GePSe [Pnna] by HSE06, with r2SCAN's spin-orbit correction -> calculated photodiode band gap 1.90 eV
NaInS2 [R-3m] by r2SCAN with independent particles and HSE06's gap, at long wavelengths -> zero-frequency birefringence at the independent-particle level 0.093, n(0) (IPA) 2.34
Ba9In3O2 [P-3m1] by r2SCAN -> ρ 5.13 g/cm³, E_hull (compound itself excluded from the hull) 33 meV per atom, cohesion energy 3.30 eV per atom, DOS at the Fermi level 0.95 per eV per atom
ScZnAl2 [P4/mmm] by r2SCAN -> shear modulus 76 GPa, Young's modulus (Y) 179 GPa
ordered Ga0.75Al0.25P [P-43m] by r2SCAN -> bulk modulus 88 GPa
CoPO4 [Cc] by r2SCAN+U -> largest local moment 2.90 μB, magnetization 0.00 T, energy of the lowest non-ferromagnetic order relative to the ferromagnetic state -14 meV per magnetic atom [experiment: CoPO4 (Pnma): ordered moment 3.1 μB (for Co, neutron powder diffraction)]
pyrite-type ZnSe2 [Pa-3] by HSE06 -> heat of formation -0.45 eV per atom
Gd2CuO4 [I4/mmm] by r2SCAN+U with independent particles and r2SCAN+U's gap -> IPA optical dielectric constant 5.72, α(589 nm) 17.94 per μm [experiment: electronic permittivity 5.9 (single crystal, in the basal plane, 300 K, infrared reflectance)]
dolomite-type SrSn(BO3)2 by HSE06 -> calculated energy band gap 5.77 eV
TiSn2O4 [P4_2/mbc] by TASK -> calculated TASK lowest direct band gap minus fundamental band gap 0.05 eV
Si2TeS [Pm] by r2SCAN+rVV10 -> heat of formation 0.14 eV per atom
PbLa2O2 [I4/mmm] by r2SCAN+rVV10 -> heat of formation -2.78 eV per atom
KWSbO6 [Ima2] by r2SCAN -> ρ 5.35 g/cm³, E_hull (compound itself excluded from the hull) -27 meV per atom, cohesion energy 5.23 eV per atom [experiment: KWSbO6 (pyrochlore-related, Fd-3m): density 5.4886 g/cm³ (powder, calculated from X-ray cell)]
Zr5Al3N [P63/mcm] by r2SCAN -> ratio of the second-largest to the largest principal plasma energy 0.46, solar absorptance of a flat surface 44 %, T_vis (daylight, 10 nm thick film) 26 %, −ε′/ε″ (633 nm) 0.07, reflectance at 633 nm 54 %, reflectance contrast between polarisations at 633 nm 3 points
Na2SrCl4 [Cmcm] by r2SCAN -> bulk modulus 27 GPa
AlSiCN [P3m1] by HSE06 -> lattice thermal conductivity along the most conductive direction at 300 K from the Boltzmann transport equation with HSE06 350.22 W/(m K)
HfSn2 [P6222] by the Boltzmann equation for a metal (r2SCAN, scaled by Ziman's formula, with PBEsol's spin-orbit correction) -> phonon-limited electrical resistivity at 77 K from the Ziman formula 4.01 micro-ohm cm
ScMo2 [Fd-3m] by r2SCAN -> Drude plasma frequency calculated with r2SCAN 5.70 eV, line resistivity at 8 nm linewidth and 300 K (square cross-section, r2SCAN) 32.7 micro-ohm cm, phonon-limited resistivity at 77 K from the Ziman formula (r2SCAN) 3.81 micro-ohm cm, Drude relaxation time at 300 K (r2SCAN) 6.5 fs, phonon-limited (1/ρ)(dρ/dT) at T = 300 K from r2SCAN 0.359 % per K, ratio of the largest to the smallest principal resistivity calculated with r2SCAN 1.00
WMo3 [Fm-3m], (221) surface by r2SCAN -> surface energy γ 3.34 J/m^2
AcGe2(103) [I4_1/amd] by r2SCAN -> E_vac − E_F 3.85 eV
Y4O4S3 [Amm2] by r2SCAN+rVV10 -> ρ 4.66 g/cm³, E_hull (compound itself excluded from the hull) 24 meV per atom, cohesion energy 6.67 eV per atom
chalcopyrite ZnSiAs2 [I-42d] by Boltzmann equation in r2SCAN+rVV10 -> relative coherence contribution to the lattice thermal conductivity at 300 K (BTE, r2SCAN) 0.71 %, anisotropy factor κ_lat(max)/κ_lat(min) at T = 300 K from the BTE with the r2SCAN meta-GGA 1.12, lattice thermal conductivity along the least conductive direction at 300 K (BTE, r2SCAN) 21.27 W/(m K), average frequency-normalised phonon linewidth at 300 K (Boltzmann transport, r2SCAN) 0.45 %, isotropically averaged lattice contribution to the thermal conductivity at 300 K (vdW-corrected r2SCAN) 23.0 W/(m K) [experiment: thermal conductivity 14 W/(m K) (300 K)]
Ag3TaTe4 [P-43m] by r2SCAN -> high-frequency dielectric constant 6.73
Sc5Se2 [C2/c] by phonons alone in r2SCAN, at 300 K -> r2SCAN electron mean free path at 300 K 1.3 nm